DFT results

Calculations on CaSO4 (I41/amd) with PBEsol (remark: without LO-TO splitting) yield a highest phonon wavenumber at q = 0 (without LO–TO splitting) of 1103 cm-1. In the lab, CaSO4 (Cmcm) shows a highest zone-centre phonon of 1160 cm⁻¹ (Raman). With PBEsol, we obtain for Y3PdAl5 (P-62m) (remark: without LO-TO splitting) a highest phonon wavenumber at q = 0 (without LO–TO splitting) of 316 cm-1. With HSE06, we obtain for WNi3 (P63/mmc) (remark: without LO-TO splitting) a highest phonon wavenumber at q = 0 (without LO–TO splitting) of 277 cm-1. With HSE06, we obtain for FeSi2 (P4/mmm) ((001) in-plane biaxial strain of -0.8%) (remark: without LO-TO splitting) a highest phonon wavenumber at q = 0 (without LO–TO splitting) of 581 cm-1. With LDA, we obtain for Cs2Pb2O3 (R-3m) (remark: without LO-TO splitting) a highest phonon wavenumber at q = 0 (without LO–TO splitting) of 639 cm-1. With SevenNet-0 (machine-learned potential), we obtain for D03-ordered Fe3Al (remark: without LO-TO splitting) a highest phonon wavenumber at q = 0 (without LO–TO splitting) of 335 cm-1. With PBEsol, we obtain for Ti2IrB2 (P4/mbm) (remark: without LO-TO splitting) a highest phonon wavenumber at q = 0 (without LO–TO splitting) of 716 cm-1. With LDA, we obtain for Rb2SrMgBi2 (P-4m2) (remark: without LO-TO splitting) a highest phonon wavenumber at q = 0 (without LO–TO splitting) of 188 cm-1.